DFT results

As measured, RbI (Fm-3m) has a volume of 49.21 Å³/atom (diffraction).
Q: What does HSEsol give for RbI [P6₃/mmc]?
A: The volume is 48.7 Å³/atom.

Task: estimate the PET-MAD-S 1.6 (machine-learned potential) result for ScGa₂AlN₄ [Cmmm] ((010)-plane biaxial strain: +1%).
Answer: lowest optical phonon at the zone centre (negative if imaginary) 136.1 cm⁻¹

Q: What does SevenNet-l3i5+D3(BJ) (machine-learned potential) give for KNa₂As [Fm-3m]?
A: The longitudinal speed of sound in a polycrystal is 3.944 km/s, the transverse speed of sound in a polycrystal is 2.163 km/s and the elastic Debye temperature is 249.0 K.

Q: What does DFT-r2SCAN give for CrB-type YCo [Cmcm]?
A: The density of states within about 0.4 eV of the Fermi level is 0.549 states/eV per atom, the spin polarisation near the Fermi level is 1.79 %, the highest zone-centre vibration of the computed cell is 350.1 cm⁻¹ and the largest spin moment on one atom is 1.246 μB.

Task: estimate the SOGGA result for Sn₂Ge₃SeTe₄ [Imm2].
Answer: volume 26.5 Å³/atom

Task: estimate the DFT-HSE06 result for CaInGa₂ [Cmcm].
Answer: calculated band gap 0.00 eV

Task: estimate the DFT-HSE06 result for PdAg₅ [Cmmm] ((100)-plane biaxial strain: +2.4%).
Answer: calculated band gap 0.00 eV

Task: estimate the DFT-HSE06 result for LaZn2GaAl [Imm2].
Answer: density of states within about 0.2 eV of the Fermi level 0.228 states/eV per atom

Task: estimate the DFT-PBEsol result for CaZrPt₂Sn [I-4m2].
Answer: bulk modulus 117 GPa

Task: estimate the DFT-HSE06 result for Sc₃Ru₂Cd [P4/mmm].
Answer: volume 18.4 Å³/atom

Task: estimate the r2SCAN-L result for NbPd₄ [I4/m] ((001)-plane biaxial strain: -1.5%).
Answer: density of states within about 0.2 eV of the Fermi level 0.791 states/eV per atom, energy relative to the unstrained cell 4.177 meV/atom and mean in-plane stress, positive in tension -2.884 GPa

Task: estimate the TASK result for Rb₄HCl₃ [Cmmm] (at 8 GPa).
Answer: calculated band gap 6.04 eV

Task: estimate the MS-B86bl result for W₃MoSi₂C₆ [P3m1].
Answer: volume 12.0 Å³/atom

Q: What does PET-OMAD-S (machine-learned potential) give for BeZn₄S₄Te [R3m]?
A: The energy of formation is -0.71 eV/atom.

Q: What does PET-MAD-S 1.6 (machine-learned potential) give for Au₂CuVTe₄ [P-42m]?
A: The bulk modulus is 35 GPa.

Task: estimate the OFR2 result for Ti₂TaLi [P4/mmm].
Answer: calculated band gap 0.00 eV

Task: estimate the MACE-MPA-0 (machine-learned potential) result for Pt2Cl5F3 [Cm].
Answer: shear modulus (Hill average) 13.79 GPa, Young's modulus (Hill average) 34.92 GPa, Poisson's ratio (Hill average) 0.266, longitudinal speed of sound in a polycrystal 2.866 km/s, transverse speed of sound in a polycrystal 1.618 km/s and elastic Debye temperature 198.4 K

Q: What does DFT-HSE06 give for SnCu [P6/mmm]?
A: The density of states within about 0.2 eV of the Fermi level is 0.333 states/eV per atom.

Q: What does DFT-PBEsol give for Rb₄H₃I [Pm-3m]?
A: The hole mass (harmonic mean over directions) is 1.721 m_e, the shear modulus (Hill average) is 6.84 GPa, the Young's modulus (Hill average) is 17.14 GPa, the highest zone-centre vibration of the computed cell is 382.4 cm⁻¹, the Poisson's ratio (Hill average) is 0.254 and the longitudinal speed of sound in a polycrystal is 2.787 km/s.

Task: estimate the DFT-HSE06 result for Sc₄MoWN₈ [F222].
Answer: energy of formation -1.17 eV/atom

Q: What does HISS give for Lu₂In₂S [R-3m] (at the lattice parameters of Sc₂In₂S)?
A: The density of states within about 0.2 eV of the Fermi level is 0.406 states/eV per atom.

Experiment gives Ta (Im-3m) a plasma energy of 7.2 eV (295 K, Drude fit).
Q: What does MS-B86bl give for Ta [Im-3m]?
A: The density of states within about 0.2 eV of the Fermi level is 1.324 states/eV per atom, the mean Fermi velocity is 6.103 10⁵ m/s, the Drude plasma energy (mean over directions) is 9.097 eV and the resistivity times mean free path, ρλ (mean over directions) is 4.158 10⁻¹⁶ Ω m².

Q: What does PET-OMat-S (machine-learned potential) give for Ca₂PdNiZn [Imm2] ((001) plane strained biaxially by +3%, remaining dimensions unchanged)?
A: The energy relative to the unstrained cell is 13.45 meV/atom and the mean in-plane stress, positive in tension is 3.270 GPa.

Task: estimate the DFT-PBEsol result for Mo₅WPt₂ [C2/m].
Answer: longitudinal speed of sound in a polycrystal 5.496 km/s, transverse speed of sound in a polycrystal 2.785 km/s and elastic Debye temperature 374.3 K